delta-Ga (R-3m): theory against experiment

Density. Calculations give 6.37 g/cm³ with r2SCAN meta-GGA. In the lab it is 6.21 g/cm³ (trigonal R-3m, metastable form, at its melting point).

Band gap. Calculations give 0.00 eV with r2SCAN meta-GGA. Experiment gives 0 eV (Δ, a metal, no gap).

Volume. Calculations give 18.17 Å³/atom with r2SCAN meta-GGA. In the lab it is 18.44 Å³/atom (191 K, diffraction).